Q: What does PBEsol give for a neutral Cs vacancy in Cs2SnBrI5 (I4mm) (36-atom cell, from the pure elements)?
A: The energy of formation is 4.2 eV.

Q: What does PBE give for B1 YN(110) (8.6 Å thick layer)?
A: The work function is 2.6 eV.

Q: What does PBEsol give for hcp Tc(10-10) (P63/mmc, hexagonal) (11.8 Å thick layer)?
A: The work function is 4.6 eV.
Measurements on Tc (P63/mmc) find a work function of 4.58 eV (polycrystal).

Task: estimate the PBEsol result for P replacing Si in Ge2SiC (P3m1, trigonal) (1/9 substitution).
Answer: ΔE_sub 0.1 eV

Task: estimate the LDA result for orthorhombic SrCuO2(001) (6.0 Å thick layer).
Answer: surface energy σ 1.4 J m⁻²

Task: estimate the rVV10 result for Ti4PdPt3SnSi3 (R3m).
Answer: hole effective mass (harmonic mean over directions) 0.774 m_e

Task: estimate the SevenNet-l3i5 (machine-learned potential) result for a neutral vacancy on the N sublattice (site 1 of 2) in TaNbN (P31m, trigonal) (27-atom supercell, elemental reference states).
Answer: energy of formation 2.7 eV

Task: estimate the PBEsol result for C replacing N (next to 1 Al and 3 In) in ordered In0.5Al0.5N (R3m, rhombohedral) (1/14 substitution).
Answer: cell parameter a 3.298 Å, lattice constant c 16.53 Å, ⟨d⟩ from the doped site to its 4 NNs 2.066 Å and relative change in volume per atom 0.664 %

Q: What does PBEsol give for a neutral vacancy on the Li sublattice in ilmenite LiNbO3 (40-atom supercell, elemental reference states)?
A: The energy of formation is 5.6 eV.

Q: What does PBE give for pyrite-type PtBi2(001) (3.4 Å thick layer)?
A: The surface energy σ is 0.6 J m⁻².

Q: What does r2SCAN give for TiNbGa2(110) (Pmmm, orthorhombic) (11.4 Å thick layer)?
A: The density of states within about 0.2 eV of the Fermi energy is 0.800 states/eV per atom.

Q: What does PBE+D3(BJ) give for a 2D sheet of Hf2TiSe6 (C2/m, monoclinic) (1 layer thick) (remark: doubtful)?
A: The density of states within about 0.2 eV of the Fermi energy is 0.132 states/eV per atom.

Task: estimate the PBEsol result for PdNiBi2 (P-3m1, trigonal).
Answer: minimum optical phonon frequency ω_min at the Γ point (imaginary modes negative) 94.93 cm^-1

Q: What does r2SCAN give for ordered Sn0.5Ge0.25Si0.25 (P3m1, trigonal)?
A: The cell parameter a is 4.274 Å and the lattice constant c is 14.16 Å.

Q: What does MACE-MPA-0 (machine-learned potential) give for In2GaSb3 (Pm, monoclinic)?
A: The K0 is 43 GPa.

Task: estimate the SevenNet-0 (machine-learned potential) result for Hf2Sn2S3Te3Se2 (Pm, monoclinic) (remark: doubtful: it includes the strain energy of another functional's geometry).
Answer: formation energy per atom -0.7 eV/atom

Q: What does PET-OMat-S (machine-learned potential) give for AuCuSn2 (P-3m1)?
A: The elastic constant C44 is 32.20 GPa.

Q: What does PBEsol give for Al replacing Zn in Cu2ZnGeSe4 (I-4, tetragonal) (1/4 substitution)?
A: The cell parameter a is 5.601 Å, the lattice constant c is 11.08 Å, the ⟨d⟩ from the doped site to its 4 NNs is 2.429 Å and the relative change in volume per atom is 1.006 %.

Task: estimate the PBE result for As replacing O in PbFCl-type LaOCl (1/8 substitution).
Answer: ΔE_sub 8.6 eV

Q: What does PBE give for the (010) surface of InGa2Al2As5 (Cm) (8.2 Å film)?
A: The EA is 4.0 eV.

Task: estimate the HSE06 result for a neutral vacancy on the O sublattice (6-fold site) in Rb3CuO2 (P21/c, monoclinic) (24-atom host supercell).
Answer: theoretical largest energy gap near the Fermi level 1.828 eV and theoretical highest occupied to lowest unoccupied eigenvalue gap 1.828 eV

Q: What does r2SCAN give for the (001) surface of MnP-type WP (Pnma) (12.5 Å film)?
A: The density of states within about 0.2 eV of the Fermi energy is 0.487 states/eV per atom.

Task: estimate the SevenNet-l3i5 (machine-learned potential) result for Hf3ZrO8 (P-42m).
Answer: cell volume per atom 11 Å³ per atom

Q: What does HSE06@PBE give for ordered Sn0.25Si0.75(100) (P2/m, monoclinic) (H-terminated 11.4 Å slab)?
A: The E_vac − E_VBM is 4.8 eV.

Q: What does LDA give for Ga3Al2BAsSb5 (Cm)?
A: The E_mix (ref. Ga3Al3AsSb5 and Ga3B3AsSb5, both P1) is 14.33 meV/atom.

Task: estimate the PBE result for the (0001) surface of hcp Co (P63/mmc) (10.1 Å film).
Answer: avg. NN distance rNN 2.447 Å, extent of the slab's atomic coordinates along the surface normal 7.997 Å and shortest interatomic distance 2.434 Å

Q: What does PET-OMAD-S (machine-learned potential) give for In6Sn(110) (C2/m, monoclinic) (9.7 Å thick layer) (remark: doubtful)?
A: The surface energy σ is 0.4 J m⁻².

Task: estimate the r2SCAN result for TaNb2CN2 (P3m1, trigonal).
Answer: density of states within about 0.4 eV of the Fermi energy 0.377 states/eV per atom

Task: estimate the vdW-DF-cx result for Sc2S3(010) (C2/m, monoclinic) (16.4 Å thick layer) (remark: doubtful: it includes the strain energy of another functional's geometry).
Answer: surface energy σ 0.8 J m⁻²

Task: estimate the PBEsol result for MgZnSnSe4 (Aem2).
Answer: theoretical Eg 1.2 eV

Task: estimate the LDA result for β-PbO.
Answer: cell volume per atom 18 Å³ per atom
Experiment gives it a volume of 19.08 Å³/atom (diffraction).

Task: estimate the PBEsol+D3(BJ) result for monoclinic KO3Cl(010) (8.4 Å thick layer).
Answer: EA 2.1 eV